{"formula": "alpha-quartz silica", "case": "B–Ge defect pair (BSi–GeSi), charge 0, spin 1/2, about C1 symmetry, nucleus: Si with 4 O at 1.61 Å, 4.26 Å from the atom with the most spin", "xc": "DD-PBE0 on HSE06 geometries", "remark": "the isotropic part lacks core polarization", "isotropic hyperfine interaction with the ²⁹Si nucleus [MHz]": -0.21, "anisotropic ²⁹Si hyperfine constant b (A∥ = a + 2b) [MHz]": -0.26}
{"formula": "wurtzite AlN", "sg": "P63mc", "case": "Sb on Al's site, charge -2, no free-carrier scattering, 1e20 defects/cm³, averaged over directions", "xc": "PBEsol (partly with r2SCAN force constants) + T-matrix and Boltzmann transport", "remark": "the same calculation in r2SCAN missed its lab check on dopants that give free carriers; from a small supercell, whose images affect the defect strongly", "lattice thermal conductivity κL at 300 K in the mass-only approximation for defect scattering [W/m-K]": 128}
{"formula": "V_O defect in the interface region of a-HfO₂ on a-InGaZnO₄", "case": "0.5 Å into the amorphous InGaZnO4 from interface 2, total charge 0, reaction: the O vacancy + H2 → 2 H on its cations", "xc": "r2SCAN+rVV10", "remark": "one path at one site in one model; the H2 is bound to the site; the start is hardly a minimum; the reactants have a lower arrangement; not checked against measurements", "formation energy of the initial state from the neutral site and gas-phase H₂ [eV]": 1.04}
{"formula": "pristine Mo(110)", "case": "reaction MoCl5 → MoCl4* + Cl* at a full inhibitor layer of trimethoxy(phenyl)silane (bound by SiPh(OMe)3 → SiC9H13O3* + ½ H2; 1.3 per nm²), 1.54 nm² surface unit cell, gas-phase pressure of 10 Pa", "xc": "transition-state theory on optB88-vdW//r2SCAN+rVV10", "remark": "not checked against measurements; an upper limit; other bonds change too; with estimated vibrations", "log10(r_net / s⁻¹) per site at 250 °C, competing reactions neglected": 4.1, "log10(r_net / s⁻¹) per site at 400 °C, competing reactions neglected": 4.1, "log10(r_net / s⁻¹) per site at 550 °C, competing reactions neglected": 4.0}
{"formula": "the gas-phase reaction SiH3(SH) → SiH3 + SH", "xc": "r2SCAN-D4//PBE0-D3(BJ)", "remark": "not checked against measurements", "DH_298 (bond dissociation enthalpy) [kJ/mol]": 351.3}
{"formula": "I4/mmm Pt2Si(112) with 8.1 O atoms per nm², deposited at random and annealed", "case": "2-sample average, 137 Å² lateral cell", "xc": "r2SCAN + Boltzmann transport", "remark": "this method missed its lab check on pure metals", "fraction of drift momentum lost in surface scattering, 1 - p (0 if specular)": 0.939, "direction-averaged (ρ − ρ_bulk)·d per surface of a thick film [μΩ cm nm]": 28.15, "thickness-normalised excess resistivity Δρ·d for one surface of a thick film, current in the [111̄] direction [μΩ cm nm]": 24.22, "thickness-normalised excess resistivity Δρ·d for one surface of a thick film, current in the [11̄0] direction [μΩ cm nm]": 32.03}
{"formula": "SiH(NMe2)3 adsorbed on fluorinated monoclinic ZrO2(-111), with 18.0 F per nm²", "case": "adsorbed without dissociation, 0.75/nm²", "xc": "rev-vdW-DF2//r2SCAN+rVV10", "remark": "not checked against measurements; the surface is metastable, as it has a lower form", "binding energy to the surface (negative if bound) [eV]": -0.71}
{"formula": "the reaction Al(CH3CH(CH2)CH3)2(Me-amd)* → Al(CH3CH(CH2)CH3)(Me-amd)* + CH3CH(CH2)CH3* on Al/Rh-terminated RhAl(110)", "case": "Me-amd: N,N'-dimethylacetamidinate", "xc": "r2SCAN+rVV10//rev-vdW-DF2", "remark": "this method puts whole depositions too far uphill", "ΔEr (each adsorbed species calculated separately) [eV]": -0.34}
{"formula": "amorphous In-Ga-Zn oxide (In:Ga:Zn = 1:1:2)", "case": "Zn atom (bonded to 4 O; to 3 O without the defect; 3.69 Å from the defect) at interstitial H (charge -1; as H on metal; nearest metals Zn at 1.7 Å, Zn at 1.8 Å, Ga at 2.2 Å, Zn at 2.9 Å and Zn at 3.1 Å)", "xc": "HSE06 on r2SCAN geometries", "remark": "such values missed their lab check; a learned potential made the glass; usually not the lowest form at this charge; includes a lasting rearrangement of the glass", "⁶⁷Zn NMR quadrupolar coupling parameter C_Q [MHz]": -22.6}
{"formula": "monoclinic HfO2", "sg": "P21/c", "case": "C on O's site, threefold O site, charge +4, C relaxed off the site, like an interstitial beside a vacancy, no free-carrier scattering, averaged over directions", "xc": "HSE06 (partly with r2SCAN force constants) + T-matrix and Boltzmann transport", "remark": "the same calculation in r2SCAN missed its lab check on dopants that give free carriers; the defect's scattering is probably a little low; the host's anharmonic force constants fit less well than usual", "defect concentration at which κ_latt(300 K) is 10% below its defect-free value [cm^-3]": 1.9e+19, "defect concentration at which κ_latt(300 K) is 50% below its defect-free value [cm^-3]": 2.9e+20}
{"formula": "monolayer GeS in the SnS structure", "case": "biaxial strain: +2%, starting geometry for relaxation: polar", "xc": "GGA-PBEsol", "remark": "not checked against measurements", "lattice period along the armchair axis [Å]": 4.112, "a_zigzag [Å]": 3.811, "thickness from atomic positions (z_max − z_min) [Å]": 2.43, "off-center displacement of the metal ions along the armchair axis [Å]": 0.408, "in-plane electric polarisation (P_2D) [pC/m]": 375, "cation effective charge over the full polar displacement [e]": 4.5}
{"formula": "InGaZnO₄ (amorphous, low density, 5.24 g/cm³)", "case": "Zn atom (bonded to 4 O; 2.62 Å from the defect) at an O vacancy holding one H (charge +1; as H on metal; the missing O was bonded to 2 Ga and 1 Zn; nearest metals Ga at 1.8 Å, Ga at 1.9 Å, Zn at 2.6 Å, Zn at 3.0 Å and Zn at 3.2 Å)", "xc": "HSE06 on r2SCAN geometries", "remark": "such values missed their lab check; a learned potential made the glass", "⁶⁷Zn NMR quadrupolar coupling parameter C_Q [MHz]": -40.0}
{"formula": "non-crystalline Si₂N₂O", "case": "reaction Si-N + HF → Si-F + H-N of one molecule with one Si-N bond, at one 1.73 Å bond picked for a low transition state, with the attacked Si bonded to 3 O and 1 N, and the leaving N to 3 Si at angles of 116° and 123° to the bond, before the molecule comes", "xc": "r2SCAN+rVV10", "remark": "a learned potential made the glass", "net charge on the attacked Si by Bader partitioning [e]": 3.22, "Bader effective charge of the departing N atom [e]": -2.32}
{"formula": "the gas-phase ion-pair formation e⁻ + Mo(CO)2(PH3) → Mo(CO)2⁻ + PH3⁺ + e⁻", "xc": "B2GP-PLYP-D3(BJ)//ωB97X-D3(BJ)", "remark": "not checked against measurements", "0 K thermochemical threshold energy [eV]": 10.52}
{"formula": "OH-covered wurtzite CoO(0001) (5.7 bridging OH/nm²) as a model for the native oxide on Co", "case": "H2 adsorbed on a full inhibitor layer of aniline (bound by aniline + OH* → C6H6N* + H2O; 3.6 per nm²), lateral cell area: 1.40 nm²", "xc": "HSE06-D3(BJ)//r2SCAN+rVV10", "remark": "r2SCAN+rVV10 missed its lab check on layers' densities and losses; includes a rearrangement of the surface; the reference surface relaxed to a lower form", "E_ads of the molecule (negative = bound) [eV]": -0.10}
{"formula": "the first transition state in the aqueous cleavage of the Hf-O bond of Hf(OH)3-OHf(OH)3 (a cluster model of HfO2) by HF2⁻", "case": "2 further explicit waters, etchant at 1 mol/L, a path on which the metal first binds the new group; at this point: Hf-F forms", "xc": "ωB97M-V/SMD//B3LYP-D4", "Hf–O(leaving group) Wiberg bond index": 0.92, "IAO partial charge of the central Hf [e]": 1.78, "IAO atomic charge on the departing O atom [e]": -0.87, "Wiberg bond order (WBO) of the forming hafnium–fluorine bond": 0.08}
{"formula": "reaction TaH3Cp2* + H* → TaH2Cp2* + H2* on Si-terminated TaSi2(10-12)", "xc": "rev-vdW-DF2", "remark": "this method missed its lab check", "Ea relative to separately adsorbed reactants [eV]": 0.96}
{"formula": "hydrolytic cleavage of the silicon–tin bond of the SiGeSn model compound SiF₃-SnH₃ by H2O in an aqueous medium", "case": "associative pathway in pure water, 3 extra explicit H2O", "xc": "LC-ωPBE-D3(BJ)/SMD//B3LYP-D4", "remark": "this method missed its lab check", "maximum Gibbs energy rise from the reactants or any minimum to a later transition state at 25 °C [kJ/mol]": 71.3, "log10 of the reaction rate per bond in 1/s from the Eyring equation for pure water at 25 °C": 0.3}
{"formula": "Zn-for-Ge substitution in suspended single-layer GeSe with puckered (phosphorene-like) structure", "xc": "HSE", "remark": "not checked against measurements", "formation energy when neutral (from hcp Zn and diamond-structure Ge) [eV]": -0.75}
{"formula": "Au₄KSn₂", "sg": "I4̄c2", "xc": "r²SCAN", "lattice parameter a [Å]": 8.966, "cell length c [Å]": 8.229, "lab value": "a = 8.847, c = 8.178 Å (diffraction)"}
{"formula": "Sc-doped anatase TiO₂ (3 Sc substituting for Ti and 1 interstitial Sc per 16 formula units)", "case": "lowest-energy configuration in the search, zero-stress geometry, symmetry P1, a ≤ b along the parent anatase axes, single-domain crystal at constant strain, 0 K", "xc": "r2SCAN+rVV10 with PBEsol's Born charges and ε∞", "remark": "this method missed its lab check; seems to include a switch that may be irreversible; the cell is polar, so this may be a frozen ferroelectric's response", "a-axis relative permittivity between −1 and +1 MV/cm": 83.7, "field-induced polarization along a at 1 MV/cm (stiffer sense) [μC/cm²]": 5.57, "energy stored per unit volume at 1 MV/cm along a, in the less easily polarised sense [J/cm³]": 2.64, "a-axis polarisation induced by a field of 1 MV/cm in the more polarisable sense [μC/cm²]": 9.07, "energy storage density at 1 MV/cm along the a axis, in the softer sense [J/cm³]": 2.64}
{"formula": "NiAl(110) (clean surface)", "case": "O atom (in CO; bonded to C) of reacted Mo(CO)6 (split into C5MoO5 (on Al and Ni) and CO (on Ni)), adsorbate coverage of 1.08 per nm²", "xc": "PBEsol ΔSCF on r2SCAN+rVV10 geometries", "remark": "not checked against measurements; other products may be lower", "shift in oxygen 1s binding energy, referred to the vacuum level by adding the adsorbate-free surface's work function, from that of oxygen bonded to carbon in molybdenum hexacarbonyl vapor [eV]": -2.59}
{"formula": "asymmetric 92° grain boundary (1 1 1)/(-1 5 -4) in C49 ZrSi2", "xc": "GGA-PBEsol", "remark": "not checked against measurements; a lower structure may exist", "EGB [J m-2]": 1.32}
{"formula": "amorphous Si₃N₄ surface terminated with 4.3 NH₂ and 4.3 NH per nm²", "case": "etch step (*N)3SiF + HF(g) + NH3(g) → (*N)2SiF2 + *NH + NH3(g) (HF breaking the Si-N back bond, with NH3 as the proton's relay), site: Si, initial bonds: F 1.60 Å, N 1.73 Å, N 1.76 Å, N 1.78 Å, bond broken: 1.73 Å, cell area: 1.16 nm²", "xc": "rev-vdW-DF2//r2SCAN+rVV10", "remark": "r2SCAN+rVV10 missed its lab check on barriers; a higher saddle may lie on the way; its edge-sharing tetrahedra may be unusually reactive; one patch of a glass that a learned potential made; one site of one small amorphous model; other bonds change too; the surface is metastable, as it has a lower form", "energy barrier from the adsorbed reactants to the transition state [eV]": 1.26, "ΔETS vs. isolated reactants [eV]": -0.24, "Ea,rev (from an intermediate) [eV]": 0.62, "overall energy barrier (largest increase from any state to a subsequent one, including desorption) [eV]": 1.31}
{"formula": "pristine W(110)", "case": "reaction [S]* + Hf(NO3)4 → NO3* + [S]Hf(NO3)3* at a full inhibitor layer of butanethiol (bound by BuSH → C4H9* + S* + ½ H2; 2.7 per nm²), less one molecule per cell,, lateral cell area: 1.48 nm²", "xc": "rev-vdW-DF2//r2SCAN+rVV10", "remark": "not checked against measurements; other bonds change too", "reaction energy before product desorption, relative to the separated reactants [eV]": -10.96, "reaction energy from the separated reactants to the separated products [eV]": -3.55}
{"formula": "gaseous Fe(CO)3(OH2)⁺", "case": "quartet, cation of: aquatricarbonyliron", "xc": "ωB97X-D3(BJ)", "remark": "a ground state's spin is unsure", "highest Hirshfeld spin density on any one CO ligand": 0.05, "Hirshfeld spin population on the aqua ligand": 0.05}
{"formula": "polar orthorhombic (Pca21) HfO2 with Ce on 6.25% of the cation sites", "case": "(111) film at -2% biaxial strain, one quasi-random Hf30Ce2O64 cell, single domain, axis 1 the long one and 3 along the polarization as counted from fluorite", "xc": "r2SCAN+rVV10", "remark": "not checked against measurements", "out-of-plane d33,f of a substrate-clamped film [pm/V]": -3.16}
{"formula": "third intermediate in the aqueous cleavage of the Si-O bond of Si(OSiH3)2F-OSiH3 (a cluster model of SiO2) by F⁻ with NH4⁺", "case": "3 further explicit waters, etchant at 1 mol/L, its parts already together, associative path; at this point: adduct", "xc": "ωB97M-V/SMD//B3LYP-D4", "Si–O(leaving group) Wiberg bond index": 0.54, "IAO partial charge of the central Si [e]": 1.88, "IAO atomic charge on the departing O atom [e]": -1.01}
{"formula": "180° domain boundary on (101̄0) in wurtzite GaN", "case": "zigzag IDB* between domains of opposite polarity", "xc": "r2SCAN+rVV10", "mean Ga bond length in the bulk-like region of a domain [Å]": 1.944, "mean Ga bond length at the domain wall [Å]": 1.938, "average Ga bond length at the saddle point of domain-wall motion [Å]": 1.929}
{"formula": "aqueous-phase complex formation equilibrium [In(H₂O)₆]³⁺ + C₆H₄N₃⁻ ⇄ [In(C₆H₄N₃)(H₂O)₅]²⁺ + H₂O", "case": "ligand, in any protonation state: benzotriazole", "xc": "r2SCAN-D4/SMD//B3LYP-D4 with 12 explicit outer waters", "remark": "the same calculation in ωB97M-V/SMD missed its lab check; the method's mean absolute error on like measurements is 1.9 log units", "common logarithm of the equilibrium binding constant at 25 °C": 4.0}
{"formula": "oxygen vacancy in TaN(001)/a-Al₂O₃/TaN(001) stack (+4.8 O/nm²)", "case": "N = 8.0×10¹³ cm⁻², a-Al₂O₃ site coordinated to 3 Al, 3.7 Å from the electrode's outermost plane at interface 2", "xc": "LAK", "remark": "one site in one model", "change in the electrode's Bader electron count caused by the defect": 1.00}
{"formula": "an adatom of Ni on free-standing monolayer phosphorene", "xc": "r2SCAN+rVV10", "remark": "not checked against measurements", "E_f(q = 0), μ_Ni = μ(fcc Ni) [eV]": 0.89}